Computed values

As measured, VSn2 (Fddd) has a volume of 20.24 Å³/atom (diffraction). At the PBEsol level, VSn2 (P6422) shows an atomic volume of 19 Å³/atom.
At the PET-OMat-S (machine-learned potential) level, Ga3AlN2P2 (P3m1) shows an atomic volume of 16 Å³/atom.
According to PBE, ScTaO4 (Cmmm) has an atomic volume of 12 Å³/atom.
At the r2SCAN level, the copper gallium aluminum oxide Cu2GaAlO4 (C2/m) shows an atomic volume of 10 Å³/atom.
At the PBE level, spinel cadmium aluminate shows an atomic volume of 11 Å³/atom.
At the r2SCAN level, W3MoGeSi7 (Amm2) (+3% biaxial strain in the (010) plane) shows an atomic volume of 14 Å³/atom.
Measurements on SnO2 (P42/mnm) find a volume of 11.92 Å³/atom (diffraction). According to PBE+D3(BJ), rutile tin dioxide (P42/mnm) has an atomic volume of 12 Å³/atom.
According to LDA, the titanium tantalum niobium silicide TiTaNbSi6 (P2) has an atomic volume of 14 Å³/atom.
When unstrained MoGe2 (Pnma) is measured, the volume is 15.65 Å³/atom (diffraction). At the PBEsol level, β-molybdenum digermanide (I4/mmm) (-1% biaxial strain in the (001) plane) shows an atomic volume of 15 Å³/atom.
As measured, unstrained Si3N4 (P63/m) has a volume of 10.39 Å³/atom (150 K, diffraction). According to GFN1-xTB (tight binding), β-silicon nitride (+1.5% biaxial strain in the (0001) plane) has an atomic volume of 12 Å³/atom.
At the SevenNet-l3i5 (machine-learned potential) level, the strontium ruthenium tin oxide Sr2RuSnO6 (C2/m) (-1% uniaxial strain along [100]) shows an atomic volume of 13 Å³/atom.
According to PET-OMat-S (machine-learned potential), Cd4S2TeSe (P-4m2) has an atomic volume of 29 Å³/atom.
At the CHGNet 0.3.0 (machine-learned potential) level, the hafnium titanium oxide Hf3TiO8 (P-4m2) shows an atomic volume of 11 Å³/atom.
At the PET-OMAD-S+D3(BJ) (machine-learned potential) level, tin nitride (I-43d) shows an atomic volume of 14 Å³/atom.
At the PBEsol level, CuZn5Te6 (P3m1) shows an atomic volume of 28 Å³/atom.
Measurements on unstrained SnBaP2O8 (C2/m) find a volume of 14.13 Å³/atom (293 K, diffraction). At the SevenNet-0+D3(BJ) (machine-learned potential) level, SnBaP2O8 (C2/m) (+0.8% uniaxial strain along [001]) shows an atomic volume of 14 Å³/atom.
At the PBEsol level, the molybdenum vanadium selenide MoV3Se8 (C2/m) shows an atomic volume of 18 Å³/atom.
At the PET-OMAD-S (machine-learned potential) level, lithium hafnate (C2/m) shows an atomic volume of 10 Å³/atom.
According to PBE, the thulium manganese boride TmMnB4 (Pbam) has an atomic volume of 9 Å³/atom.
In experiments on unstrained AlSb (F-43m), the volume is 28.86 Å³/atom (diffraction). According to revPBE, AlSb (Cmcm) (-1.5% uniaxial strain along [010]) has an atomic volume of 25 Å³/atom.
At the PBE level, the indium gallium antimonide InGaSb2 (R-3m) shows an atomic volume of 27 Å³/atom.
At the MACE-MPA-0 (machine-learned potential) level, the gallium aluminum phosphide GaAl2P3 (I-4m2) (+2% biaxial strain in the (100) plane) shows an atomic volume of 21 Å³/atom.
According to PW91, the chromium bismuth molybdenum antimonide CrBiMoSb3 (Pm) (remark: doubtful) has an atomic volume of 25 Å³/atom.
According to MACE-MPA-0 (machine-learned potential), intermetallic Co2Pd (P-3m1) (-1.5% biaxial strain in the (0001) plane) has an atomic volume of 12 Å³/atom.
According to PBE, intermetallic CoAgCu6 (P4/mmm) (-1% biaxial strain in the (001) plane) has an atomic volume of 12 Å³/atom.
According to r2SCAN, the magnesium zinc tin oxide MgZnSn2O6 (R3) has an atomic volume of 11 Å³/atom.
According to PBEsol, the cadmium mercury telluride Cd4HgTe5 (I-4) has an atomic volume of 34 Å³/atom.
At the GFN1-xTB (tight binding) level, the tin silicide Sn3Si7 (R3m) (-2.4% biaxial strain in the (0001) plane) shows an atomic volume of 24 Å³/atom.
At the PBE level, CaCo2CO (Fmmm) shows an atomic volume of 15 Å³/atom.
At the vdW-DF2 level, Zn3GeO4 (R3m) shows an atomic volume of 14 Å³/atom.
At the rev-vdW-DF2 level, intermetallic WAg (Pm-3m) (at 4 GPa) shows an atomic volume of 16 Å³/atom.
As measured, CsCl (Fm-3m) has a volume of 43.24 Å³/atom (diffraction). According to LDA, rock-salt CsCl (Fm-3m) has an atomic volume of 38 Å³/atom.